First-principles data

orthorhombic Al1 As4 Ga1 In2 [Pmm2, No. 25]
functional: DFT-HSE06
computed smallest direct gap: 1.135 eV

rhombohedral Al4 Ga1 P2 Sb3 [R3m, No. 160], biaxial ε∥ = -2.25%, (10-10) plane
functional: DFT (LDA)
energy relative to the unstrained cell: 10.95 meV/atom
mean in-plane stress, positive in tension: -3.175 GPa

rhombohedral Ag2 Au1 Ir1 Lu4 [R-3m, No. 166]
functional: r2SCAN+rVV10
density of states within about 0.2 eV of the Fermi level: 0.532 states/eV per atom

rock salt rubidium bromide, under biaxial strain of +3% in the (110) plane, other dimensions fixed
functional: DFT-r2SCAN
mean electron mass: 0.40 m_e

rhombohedral Ge3 N8 Zr3 [R3, No. 146], at the lattice parameters of Zr3Si3N8
functional: HSE06@PBE
computed band gap: 3.58 eV

PdSe2O5 [C2/c], -1% biaxial strain in the (010) plane
functional: DFT (LDA)
energy relative to the unstrained cell: 0.691 meV/atom
mean in-plane stress, positive in tension: -0.964 GPa

rhombohedral Hf1 O6 Pb1 Zn2 [R3, No. 146]
functional: optB86b-vdW
remark: doubtful: it includes the strain energy of another functional's geometry
energy of formation: -2.02 eV/atom

Ca2PbSnF8 [P4mm]
functional: PBE+D3
computed smallest direct gap: 3.476 eV

cubic CuTi2S4, at 1.5 GPa
functional: DFT-PBEsol
lattice constant a: 9.838 Å
density: 4.011 g/cm³
mean distance to the nearest neighbour: 2.263 Å
mean distance from the Ti site to its 6 nearest neighbours: 2.420 Å
measured: CuTi2S4 (cubic spinel, Fd-3m) at ambient pressure: a = 9.999 Å (powder XRD)

InAlP2 [P3m1]
functional: HSE03
computed smallest direct gap: 2.114 eV
measured: Al0.5In0.5P (alloy, F-43m): smallest direct gap 2.61 eV (film, 6e+17 carriers per cm³, p-type cladding layer in laser structure, photoreflectance)

monoclinic Au2 Cl1 H2 P1 [Pm, No. 6]
functional: PBE+D3(BJ)
computed band gap: 0.63 eV

cubic elemental iron [Im-3m, No. 229], alternating spin-up and spin-down (001) planes
functional: RPBE
computed band gap: 0.00 eV
measured: Fe (Im-3m): band gap 0 eV (a metal, no gap)

monoclinic B8 N7 P1 [Pm, No. 6], uniaxial [010] strain of +0.8%
functional: GFN1-xTB (tight binding)
volume: 6.7 Å³/atom

cubic Laves phase ZrZn2, at 5 GPa
functional: DFT-PBEsol
density of states within about 0.2 eV of the Fermi level: 1.234 states/eV per atom
melting point: 1635 K
measured: ZrZn2 (fcc, Fd-3m) at ambient pressure: melting point 1454 K

Ca2NF [P-3m1]
functional: DFT-PBE
remark: without LO-TO splitting
top optical phonon: 504 cm-1

tetragonal Mn1 Pt1 [P4/mmm, No. 123], uniaxial [001] strain of +2%
functional: DFT-PBEsol
remark: doubtful: the run may have ended in a false, metastable or unconverged electronic or spin state
volume: 14.0 Å³/atom
measured: unstrained Mn1 Pt1 (P4/mmm): volume 14.66 Å³/atom (diffraction)